## orthorhombic Fe14Si4Te5 [Cmmm, No. 65]
r²SCAN results
volume per atom: 16 Å³ per atom

## Fe2Pd2Pt [I4/mmm]
r²SCAN results
volume per atom: 14 Å³ per atom

## RbTlScInO4 [P2/m]
HSE results
volume per atom: 15 Å³ per atom

## monoclinic Be4ZnS5 [P2_1, No. 4]
r²SCAN results
volume per atom: 15 Å³ per atom

## monoclinic Ti4ScN4 [C2/m, No. 12]
r²SCAN results
volume per atom: 11 Å³ per atom

## orthorhombic Nb5C6 [Cmmm, No. 65]
r²SCAN results
volume per atom: 12 Å³ per atom

## tetragonal Zn2Ru4Si3 [I4/mmm, No. 139]
r²SCAN results
volume per atom: 13 Å³ per atom

## cubic SnIrMnMg [F-43m, No. 216]
r²SCAN results
volume per atom: 16 Å³ per atom

## La2WO6 [Ccce]
r²SCAN results
volume per atom: 15 Å³ per atom
experimental value: La2WO6 (Pmn21): volume = 15.04 Å³/atom (298 K, diffraction)

## trigonal Mn4Co16Ag14TeO42 [P3, No. 143]
r2SCAN+U+rVV10 results
volume per atom: 11 Å³ per atom

## Pd6Ge2S [P-62m]
r2SCAN+rVV10 results
volume per atom: 15 Å³ per atom

## monoclinic In23SnGeBi23 [Pm, No. 6]
r2SCAN+rVV10 results
volume per atom: 30 Å³ per atom

## monoclinic Na2Ba2O6 [P2_1/c, No. 14]
r²SCAN results
volume per atom: 15 Å³ per atom

## tetragonal Pt2Pd5IrCo2 [P4/mmm, No. 123]
r²SCAN results
volume per atom: 14 Å³ per atom

## orthorhombic BeTi4Ge5Sb2 [Amm2, No. 38]
r²SCAN results
volume per atom: 17 Å³ per atom

## Y11AgNb3ReO28 [P1]
HSE results
volume per atom: 13 Å³ per atom

## orthorhombic Si9O17 [Immm, No. 71]
r²SCAN results
volume per atom: 18 Å³ per atom

## Na2GeSeS2 [Cmc21]
r²SCAN results
volume per atom: 26 Å³ per atom

## cubic LaLiRb2H6 [Fm-3m, No. 225]
r²SCAN results
volume per atom: 18 Å³ per atom

## tetragonal yttrium monosulfide [P4mm, No. 99]
r2SCAN+rVV10 results
volume per atom: 22 Å³ per atom
experimental value: YS (Fm-3m): volume = 20.65 Å³/atom (diffraction)

## tetragonal vanadyl arsenate [P4/n, No. 85]
r2SCAN+D4 results
volume per atom: 12 Å³ per atom
experimental value: VO(AsO4) (P21/c): volume = 11.92 Å³/atom (298 K, diffraction)

## triclinic MoV7Ni8Sr2Ba2O32 [P1, No. 1]
r2SCAN+U results
volume per atom: 12 Å³ per atom

## triclinic Zn10Mg10Ge2Si18AsN39 [P1, No. 1]
r²SCAN results
volume per atom: 11 Å³ per atom

## orthorhombic perovskite VCaO3
HSE results
volume per atom: 11 Å³ per atom